Simulation summary

AlN (Fm-3m), (110) surface, 10.0 Å film
functional: LAK
ionization energy: 4.72 eV
observed: AlN (P63mc): ionisation energy 9.5 eV (air-exposed epitaxial film, unchanged after sputter and anneal, synchrotron ARUPS)

K2PtC2, film, in (11-20) orientation,, ~10 Å thick, indexed on the ordered crystal's axes
functional: HSE06@PBE
ionization energy: 2.96 eV

TiAsI (P3m1), sheet, 1 layer
functional: rev-vdW-DF2
remark: doubtful
ionization energy: 5.73 eV

KCl, (110) film, about 11 Å thick, with Na for the outermost K
functional: PBE
ionization energy: 6.32 eV

ordered Sc0.5Ga0.5N (R-3m, no. 166), (11-20) face, 7.7 Å thin film
functional: PBE
ionization energy: 3.89 eV

β-Sn3N4 (P63/m), (0001) surface, 5.2 Å film
functional: PBEsol
ionization energy: 5.68 eV
observed: Sn3N4 (Fd-3m): ionisation energy 5.9 eV (film)

ordered InTe0.5Se0.5 (R3m, no. 160), two-dimensional (2D) nanosheet, 3-layer slab
functional: r2SCAN+D3(BJ)
remark: doubtful
ionization energy: 5.03 eV

KSbS2 (C2/c, no. 15), (001) face, 14.8 Å thin film
functional: r2SCAN
ionization energy: 4.93 eV

wurtzite MgTe, (11-20) face, 9.2 Å thin film
functional: PBE
ionization energy: 5.90 eV

PtO2 (P63mc), sheet, 1 layer
functional: LDA
ionization energy: 7.31 eV

cuprite Cu2O, (111) face, 9.9 Å thin film
functional: HSE06
ionization energy: 5.73 eV
observed: ionisation energy 5.54 eV (cuprite, simple cubic, (111) face, 300 K, photoemission with 6 eV laser light)

Mo2Se3Te (Cm), sheet, 2 layers
functional: LDA
remark: doubtful
ionization energy: 4.68 eV

α-PbO2-type TiO2, (100) face, 4.6 Å thin film
functional: PBE
ionization energy: 7.91 eV
observed: TiO2 (anatase, I41/amd): ionisation energy 7.3 eV (valence band maximum relative to vacuum)

In3PAsSb (P3m1), (11-20) surface, 6.5 Å film
functional: MS2
ionization energy: 5.01 eV

ordered GaP0.4As0.6 (Imm2, no. 44), (100) face, 5.9 Å thin film
functional: PBEsol+D3(BJ)
ionization energy: 5.22 eV

ordered Ge0.125Si0.875 (Cmm2, no. 35), (010) face, hydrogen-terminated film, 9.5 Å thick
functional: PBEsol
ionization energy: 4.57 eV

InAlO3 (C2/m, no. 12), (100) face, 12.8 Å thin film
functional: HSE06
ionization energy: 7.74 eV

BAl2P2As (Imm2, no. 44), (100) face, 5.5 Å thin film
functional: PBE
ionization energy: 5.34 eV

ordered AlSe0.5S0.5 (Pmn2_1, no. 31), (100) face, 9.4 Å thin film
functional: LDA
ionization energy: 5.36 eV

Al2CS (P3m1, no. 156), (11-20) face, 8.6 Å thin film
functional: r2SCAN+D3(BJ)
ionization energy: 4.84 eV

Na3PSe4 (P-42_1c, no. 114), (001) face, 11.2 Å thin film
functional: PBEsol
ionization energy: 5.46 eV

tetradymite-type Sb2SeTe2 (R-3m), sheet, 2 layers
functional: PBE+D3(BJ)
ionization energy: 4.72 eV

Sb4S3SeTe2, tin incorporated on the antimony sublattice (site 3 of 4) in a sheet, sublattice concentration 1/16
functional: PBE
remark: doubtful
ionization energy: 4.95 eV

1T-PtSSe, two-dimensional (2D) nanosheet, 2-layer slab
functional: optB88-vdW
remark: doubtful
ionization energy: 5.93 eV

Ga2AlAs3 (Imm2, no. 44), (010) face, 12.2 Å thin film
functional: LDA
ionization energy: 5.30 eV

Cu2Bi2Al2S3Cl8 (P63/m), sheet, 1 layer
functional: PBE+D3(BJ)
ionization energy: 6.17 eV

MgTe3 (P-42_1m, no. 113), (100) face, 15.5 Å thin film
functional: RPBE
remark: doubtful: the cells may differ in a second way, such as a distortion that only some of them made, so their differences needn't come from the stated change
ionization energy: 4.57 eV

WSSe, chromium incorporated on the tungsten sublattice in a sheet, x_Cr = 14.3%
functional: PBEsol
remark: doubtful
ionization energy: 5.12 eV

InAlPAs (R3m, no. 160), (11-20) face, 8.1 Å thin film
functional: HSE06@PBE
ionization energy: 5.68 eV

wurtzite InN (P63mc), (11-20) surface, 8.8 Å film
functional: HSE06
ionization energy: 5.91 eV

NaCl-type MgSe, (110) face, 7.8 Å thin film
functional: PBEsol+D3
ionization energy: 5.03 eV

ordered Sn0.5Ge0.5O2 (Cmmm, no. 65), (010) face, 13.3 Å thin film
functional: PBE+D3
ionization energy: 7.42 eV